Calculated properties

Task: estimate the r2SCAN+SOC result for As2 Bi2 Hf3 Ti1 (space group P-6m2, no. 187) (remark: doubtful: it includes the strain energy of another functional's geometry).
Answer: energy relative to the P3m1 order 1.716 meV/atom

Q: What does vdW-DF-cx give for rock-salt GaTe (space group Fm-3m) (+0.75% uniaxial strain along [001])?
A: The volume is 26 Å³ per atom.
Measurements on unstrained GaTe (C2/m) find a volume of 29.94 Å³/atom (diffraction).

Task: estimate the SG4 result for Ta3W2CN4 (space group P3m1).
Answer: formation energy -0.8 eV per atom

Q: What does LDA (VWN) give for Ni3 Si4 Ti2 (space group P-3m1, no. 164)?
A: The density of states within about 0.2 eV of the Fermi level is 0.435 states/eV per atom.